Task: estimate the r²SCAN+rVV10 result for Cs2Sn2O3 (space group I213).
Answer: change of the mean refractive index with pressure 28.90 10⁻³ per GPa, largest stress-optic coefficient 20.9 per TPa, largest acousto-optic figure of merit for longitudinal sound 37.66 10⁻¹⁵ s³/kg and largest Brillouin figure n⁷p²/ρv 366.9 10⁻⁹ m² s/kg

Q: What does DFT (r2SCAN) give for Li2RuSi3 (space group P63/mmc, no. 194)?
A: The volume is 14.1 Å³ per atom.

Task: estimate the DFT (r2SCAN) result for Pd3AuTl2Se (space group I4/mmm).
Answer: resistivity at 300 K 82.8 μΩ cm

Q: What does hybrid DFT (HSE06) give for cubic perovskite BaNbO3 (space group Pm-3m, no. 221)?
A: The calculated band gap is 0.00 eV.

Q: What does DFT (r2SCAN) give for orthorhombic barium metaplumbate?
A: The volume is 15.8 Å³ per atom.
Experimentally, BaPbO3 (Imma) has a volume of 15.44 Å³/atom (diffraction).

Q: What does DFT (r2SCAN) give for LiB (space group R-3m)?
A: The phonon-limited resistivity at 300 K along the best direction in r2SCAN is 17.21 μΩ cm, the ratio of the highest to the lowest resistivity by direction in r2SCAN is 3.64, the phonon-limited resistivity at 77 K by Ziman's formula is 2.77 μΩ cm, the rise of the phonon-limited resistivity with temperature at 300 K in r2SCAN is 0.49 % per K, the Drude lifetime of the electrons at 300 K in r2SCAN is 10.8 fs and the plasma energy in r2SCAN is 4.47 eV.

Task: estimate the DFT (r2SCAN) result for PtSO4 (platinum(II) sulfate) (space group C2/c, no. 15).
Answer: net magnetic moment 0.00 μB per atom

Q: What does r²SCAN+rVV10 give for Mn2Ga2S5 (space group P-3m1, no. 164)?
A: The formation energy is -0.94 eV per atom.